Ta₂NbZn (P2₁/m) / DFT (r2SCAN) / volume: 17.1 A^3/atom
NaMnCrF₆ (P321) / r2SCAN+U / volume: 12.9 A^3/atom; vs expt.: volume = 12.98 Å³/atom (diffraction)